Compound	Symmetry	experiment	Method	B_0 [GPa]
Ca2FeGaO5	Ima2, #46	-	DFT (r2SCAN)	139
Mn2TiO6	P42/mnm, #136	-	DFT (r2SCAN)	246
Rb2PbAc6SnTe6	Fm-3m	-	r²SCAN+rVV10	44
MgAu	I41/amd	-	DFT (r2SCAN)	94
Co7Pt2B	Cmcm, #63	-	DFT (r2SCAN)	204
Sr5V6O18	Cmmm, #65	-	DFT (r2SCAN)	182
CaSi2O5	Pbam, #55	CaSi2O5 (C2/c): bulk modulus = 178.2 GPa (single crystal, single-crystal X-ray diffraction to 5.9 GPa)	DFT (r2SCAN)	207
CeY2Fe9	R-3m	-	DFT (r2SCAN)	104